compound, system, theory, calculated smallest direct gap [eV], measured
ordered AlSe0.5S0.5, ultrathin sheet, HSE06, 2.876, -
alpha-PbO2-type germanium oxide, -, r2SCAN, 2.024, "GeO2 (rutile, P42/mnm): band gap = 4.6 eV (single crystal, spectroscopic ellipsometry)"